{"compound": "AuSnSbTe3", "space_group": "P21/m", "system": "Bi substituting for Te (next to 3 Au, 1 Sb and 2 Sn), 1 in 12", "method": "PBEsol", "lattice constant a [Å]": 8.339, "lattice constant b [Å]": 4.235, "lattice constant c [Å]": 9.995, "mean distance from the doped site to its 6 nearest neighbours [Å]": 3.111, "change in volume per atom [%]": 0.103}
{"compound": "ZrNb2Te6", "space_group": "C2/m, #12", "method": "SevenNet-l3i5 (machine-learned potential)", "remark": "doubtful: it includes the strain energy of another functional's geometry", "energy of formation [eV per atom]": -0.6}
{"compound": "ZnIn2S4", "system": "sheet", "method": "r2SCAN", "remark": "doubtful: the smearing may have much effect on the result", "calculated gap between filled and empty levels [eV]": 0.029}
{"compound": "HfNiSi", "space_group": "R-3m, #166", "method": "r2SCAN+rVV10", "calculated widest gap near the Fermi level [eV]": 0.212, "calculated gap between filled and empty levels [eV]": 0.212}
{"compound": "Ba2AuN2", "space_group": "P-1, #2", "system": "neutral nitrogen vacancy (V(N)), 30-site supercell", "method": "r2SCAN", "density of states within about 0.4 eV of the Fermi level [states/eV per atom]": 0.481}
{"compound": "Ba2LaCu3O7", "space_group": "P4mm", "system": "Br substituting for O (site 3 of 4), 1 in 28", "method": "r2SCAN+D4", "density of states within about 0.4 eV of the Fermi level [states/eV per atom]": 0.337}
{"compound": "ordered W0.5Mo0.5SSe", "space_group": "P-6m2, #187", "system": "tellurium atom occupying a sulfur lattice site (Te(S)), 1 out of 8", "method": "HSE06@PBE", "calculated widest gap near the Fermi level [eV]": 1.123, "calculated gap between filled and empty levels [eV]": 1.123, "measured": "W0.5Mo0.5SSe (alloy, P63/mmc): optical gap 1.74 eV (nanostructure, UV-Vis absorbance)"}
{"compound": "MnCo5Ga6(001) surface", "space_group": "Immm, #71", "system": "slab thickness = 6.0 Å", "method": "PBEsol", "density of states within about 0.2 eV of the Fermi level [states/eV per atom]": 0.730, "spin polarisation near the Fermi level [%]": -27.94, "largest spin moment on one atom [μB]": 3.034}
{"compound": "Ir3Zn(100) surface", "space_group": "I4/mmm, #139", "system": "slab thickness = 3.8 Å", "method": "vdW-DF3-opt2", "work function [eV]": 5.2}
{"compound": "TaV2Ge2", "space_group": "P4/mbm, #127", "method": "r2SCAN", "volume [Å³ per atom]": 15}
{"compound": "Ag2MnSbSe4", "space_group": "Pmn21, #31", "system": "neutral selenium vacancy (V(Se)) (site 1 of 3), pure-element reservoirs, 32-atom supercell", "method": "r2SCAN", "defect formation energy [eV]": 0.6}
{"compound": "Ba2FeNbO6", "space_group": "Fm-3m, #225", "method": "r2SCAN", "remark": "not the ground state; doubtful", "hole mass (harmonic mean over directions) [m_e]": 0.699}